cubic K2LiAlF6: theory against experiment

Volume: calculated: DFT (r2SCAN) 11.96 Å³/atom; SevenNet-0 (machine-learned potential) 12.7 Å³/atom; DFT (PBE) 12.71 Å³/atom | lab: 12.06 Å³/atom (diffraction)
Lattice constant a: calculated: DFT (PBE) 7.976 Å | lab: 7.865 Å (cubic elpasolite, high-pressure form); 7.842 Å (single crystal, single-crystal X-ray diffraction)